First-principles data

Sr2FeCuO6 (#225) was studied in r²SCAN, where its density of states within about 0.2 eV of the Fermi energy equals 0.414 states/eV per atom, its spin polarisation in the vicinity of the Fermi level equals -45.06 % and its maximum local spin moment equals 2.677 μB. Within WC, Zr3NbC4 (#166) (-2% biaxial strain parallel to (0001)) is found to have a density of states within about 0.2 eV of the Fermi energy of 0.271 states/eV per atom. Within r²SCAN, TiBi2AlO6 (#148) (biaxially strained by +2.4% in the (0001) plane, cell otherwise fixed) is found to have a density of states within about 0.2 eV of the Fermi energy of 0.273 states/eV per atom. InMnO3 (P63/mmc) (-0.8% biaxial strain in the (0001) plane) was studied in LDA (remark: not the ground state), where its density of states within about 0.2 eV of the Fermi energy equals 0.182 states/eV per atom, its spin polarisation in the vicinity of the Fermi level equals 14.40 % and its maximum local spin moment equals 3.679 μB. As measured, unstrained InMnO3 (hexagonal manganite, P63cm) has an ordered moment of 3.25 μB (for Mn, 1.5 K, neutron powder diffraction). LaFeSi (#129) (uniaxial strain ∥ [001]: -4.5%) was studied in r²SCAN, where its density of states within about 0.2 eV of the Fermi energy equals 0.886 states/eV per atom, its ΔE vs. the undeformed cell equals 6.074 meV per atom and its σ_uniaxial (tensile > 0) equals -2.308 GPa. WNbS2Se2 (#156) (+3% biaxial strain parallel to (0001)) was studied in r2SCAN+rVV10, where its density of states within about 0.2 eV of the Fermi energy equals 0.482 states/eV per atom. ZrVN2 (#166) (at 4 GPa) was studied in r2SCAN+rVV10, where its density of states within about 0.2 eV of the Fermi energy equals 0.475 states/eV per atom and its Fermi velocity averaged over the Fermi surface equals 4.384 10⁵ m/s. Within PBEsol, LiMnSb2 (#129) (keeping the MgMnSb2 lattice) (remark: doubtful) is found to have a density of states within about 0.2 eV of the Fermi energy of 0.613 states/eV per atom. Within PBEsol, Li2CuN (#156) (+4.5% strain along [11-20], no Poisson relaxation) is found to have a density of states within about 0.2 eV of the Fermi energy of 0.093 states/eV per atom, a ΔE vs. the undeformed cell of 6.844 meV per atom and a σ_uniaxial (tensile > 0) of 4.776 GPa. Within r2SCAN+rVV10, Ge2SbGaTe5 (#156) (biaxially strained by +1.5% in the (0001) plane, cell otherwise fixed) is found to have a density of states within about 0.2 eV of the Fermi energy of 0.225 states/eV per atom. LuIn3 (Pm-3m) was studied in PBEsol (remark: doubtful), where its density of states within about 0.2 eV of the Fermi energy equals 0.414 states/eV per atom and its Fermi velocity averaged over the Fermi surface equals 8.086 10⁵ m/s. Within PBE, TaHf2NbSi4 (Pmmm) is found to have a density of states within about 0.2 eV of the Fermi energy of 0.469 states/eV per atom. CoSbO4 (I-4m2) (-1.6% biaxial strain in the (100) plane) was studied in LDA, where its density of states within about 0.2 eV of the Fermi energy equals 0.401 states/eV per atom and its spin polarisation in the vicinity of the Fermi level equals -51.18 %. Within LDA, HfZr3C2N2 (#8) (-3% biaxial strain parallel to (001)) (remark: doubtful: the k-mesh, or the interpolation on it, may be too coarse) is found to have a density of states within about 0.2 eV of the Fermi energy of 0.248 states/eV per atom. MoWN2 (#123) (at 2.5 GPa) was studied in PBE, where its density of states within about 0.2 eV of the Fermi energy equals 0.705 states/eV per atom. Sn4As (#139) (keeping the Bi4As lattice) was studied in PBE, where its density of states within about 0.2 eV of the Fermi energy equals 0.593 states/eV per atom. Within PBEsol, AgCuMn2Sb2 (#115) (+1.5% biaxial strain parallel to (001)) is found to have a density of states within about 0.2 eV of the Fermi energy of 0.536 states/eV per atom, a maximum local spin moment of 3.608 μB, a ΔE vs. the undeformed cell of 1.755 meV per atom and an avg. in-plane stress (+ = tension) of 1.137 GPa. Within r2SCAN+rVV10, MoNbSe4 (P-6m2) (+1.6% biaxial strain in the (0001) plane) is found to have a density of states within about 0.2 eV of the Fermi energy of 0.458 states/eV per atom. Within PBEsol, RuNiCu (#156) is found to have a density of states within about 0.2 eV of the Fermi energy of 1.187 states/eV per atom and a Fermi velocity averaged over the Fermi surface of 2.977 10⁵ m/s. Within r²SCAN, Zr2InC MAX phase (#194) (uniaxial strain ∥ [0001]: -1%) is found to have a density of states within about 0.2 eV of the Fermi energy of 0.272 states/eV per atom. Within LDA, NbSnS2Se2 (#8) (under +3.6% shear between [010] and [100]) is found to have a density of states within about 0.2 eV of the Fermi energy of 0.341 states/eV per atom, a ΔE vs. the undeformed cell of 1.968 meV per atom and a shear stress of 1.027 GPa. TaTiSi4 (#22) (at 2.5 GPa) was studied in PBEsol, where its density of states within about 0.2 eV of the Fermi energy equals 0.256 states/eV per atom. Within PBEsol, PtPdSnSi (#26) is found to have a density of states within about 0.2 eV of the Fermi energy of 0.249 states/eV per atom. TaAg3 (#221) was studied in PBEsol, where its density of states within about 0.2 eV of the Fermi energy equals 1.786 states/eV per atom, its Fermi velocity averaged over the Fermi surface equals 2.212 10⁵ m/s, its c11 equals 145.6 GPa, its c12 equals 145.7 GPa and its c44 equals 52.63 GPa.